Calculated properties

| formula | symmetry | case | method | remark | result | experiment |
|---|---|---|---|---|---|---|
| tetragonal CsKS | P4₂/mmc, tetragonal | - | SG4 | - | computed band gap 1.88 eV | - |
| hexagonal La₂Pd₂SiAs | P6̄m2, hexagonal | pressure: 2 GPa | HSE | - | volume per atom 22.0 A^3/atom | - |
| hexagonal NbAu₃ | P6₃/mmc, hexagonal | constrained to the NbPd₃ lattice | r²SCAN | - | ρ(300 K) 115.4 μΩ cm | - |
| rhombohedral Ge₂S₃ | R3̄m, rhombohedral | - | DFT-LDA | - | volume per atom 18.2 A^3/atom | - |
| MgAcSiBr | R-3m | - | rVV10 | - | bulk elastic modulus 32 GPa | - |
| FrAgCu2Se2 | C2/m | -1% biaxial strain in the (010) plane | r2SCAN+D3(BJ) | - | ΔE vs. the undeformed cell 0.707 meV/atom; direction-averaged in-plane stress σ_ip (positive for tension) -0.381 GPa | - |
| orthorhombic Ca₂ZnTe₂S | Immm, orthorhombic | - | GGA-PBEsol | - | aggregate shear-wave velocity V_S 2.105 km s⁻¹; Debye temperature Θ_D from the average sound velocity 235.9 K | - |
| CsAuCuTe2 | Cmme | - | HSE | doubtful: it relaxed to a cell whose proportions differ from the given one's by over 8% | computed band gap 0.00 eV | - |
| hexagonal CrPt₅ | P6̄2m, hexagonal | - | TM | not the ground state | magnetization M 0.43 μB/atom | - |
| trigonal RbMgSbCl₆ | P312, trigonal | constrained to the RbMgSbBr₆ lattice | GGA-PBEsol | without LO-TO splitting | highest phonon wavenumber at q = 0 (without LO–TO splitting) 262 cm-1 | - |
| Cs5F4Cl | C2/m | - | r2SCAN+D3(BJ)-ATM | - | formation energy from the elements -2.75 eV atom⁻¹ | - |
| tetragonal CaMg₂NSb | P4/mmm, tetragonal | - | PET-OMAD-S (machine-learned potential) | - | formation energy from the elements -0.84 eV atom⁻¹ | - |
| delafossite CuInO₂ | R3̄m, rhombohedral | - | LDA+U | without LO-TO splitting | highest phonon wavenumber at q = 0 (without LO–TO splitting) 681 cm-1 | highest zone-centre phonon 678 cm⁻¹ (3-layer polytype, powder, Raman) |
| CsAgCdO2 | C2/m | - | rVV10 | - | computed band gap 0.85 eV | - |
| Ga2Al4AsSb5 | P3m1 | - | HSE | - | computed smallest valence-to-conduction band gap at the same k-point 0.923 eV; hole effective mass (harmonic mean over directions) 0.165 m0 | - |
| chalcopyrite CuInS₂ | I4̄2d, tetragonal | - | r²SCAN | - | volume per atom 21.2 A^3/atom | volume 21.22 Å³/atom (diffraction) |
| monoclinic ordered In₀.₇₅Al₀.₂₅N | Pm, monoclinic | - | HSE | - | computed band gap 1.44 eV | - |
| hexagonal MgSn₂ | P6̄2m, hexagonal | - | rev-vdW-DF2 | doubtful | density of electronic states g(E) within roughly 0.2 eV on either side of the Fermi level 0.446 states/eV per atom | - |
| cubic GeTe | - | - | r²SCAN | - | lattice parameter a 5.974 Å; mass per unit volume 6.237 g/cm^3; mean nearest-neighbour distance 2.987 Å | a = 6.01 Å (rocksalt), density 6.19 g/cm³ (β, cubic) |
| tetragonal Nb₂IrZn | P4/mmm, tetragonal | - | GGA-PBEsol | - | volume per atom 15.6 A^3/atom | - |
| orthorhombic TiNbW₂N₄ | Amm2, orthorhombic | - | r²SCAN | - | formation energy from the elements -1.00 eV atom⁻¹ | - |
| cubic Be₃CdSe₄ | P4̄3m, cubic | - | r²SCAN | - | volume per atom 19.9 A^3/atom | - |
| 4H-Ge | - | relaxed from P63/mmc | WC | doubtful: it includes the strain energy of another functional's geometry | energy relative to the diamond cubic phase 11.70 meV/atom | - |
| tetragonal LaRuCuB₂ | I4̄m2, tetragonal | - | HSE12s | - | volume per atom 14.5 A^3/atom | - |
| tetragonal Al₂GeS | I4̄2d, tetragonal | - | r²SCAN | - | formation energy from the elements -0.52 eV atom⁻¹ | - |
| Os4Al3Si | P4/mmm | - | DFT-LDA | - | density of electronic states g(E) within roughly 0.2 eV on either side of the Fermi level 0.568 states/eV per atom | - |
| orthorhombic ordered BaSn₀.₅Ge₀.₅ | Amm2, orthorhombic | - | GGA-PBEsol | - | density of electronic states g(E) within roughly 0.2 eV on either side of the Fermi level 0.387 states/eV per atom; Fermi-surface average of v_F 3.016 10⁵ m/s; G_Hill 17.48 GPa; Young's modulus (Voigt–Reuss–Hill average) 44.46 GPa; Drude plasma energy ħω_p averaged over directions 1.929 eV; directionally averaged resistivity–mean free path product 53.74 10⁻¹⁶ Ω m² | - |
| antimonselite (Sb₂Se₃) | - | - | DFT-LDA | - | volume per atom 25.6 A^3/atom | volume 26.92 Å³/atom (diffraction) |
| CsInCl3 | R-3 | - | GGA-PBEsol | - | volume per atom 32.2 A^3/atom | - |
| tetragonal MgZn₃Zr₄Rh₄ | I4mm, tetragonal | - | MACE-MPA-0 (machine-learned potential) | - | volume per atom 17.0 A^3/atom | - |
| BaSr2Al2MoO9 | P-3m1 | - | r²SCAN | - | maximum phonon frequency at Γ (simulation cell) 790.4 cm-1; enthalpy of mixing ΔH_mix from the P3̄m1 end members Sr₃Al₂MoO₉ and Ba₃Al₂MoO₉ 10.24 meV/atom | - |
| BaPdGe2 | R-3m | - | r²SCAN | - | volume per atom 23.9 A^3/atom | - |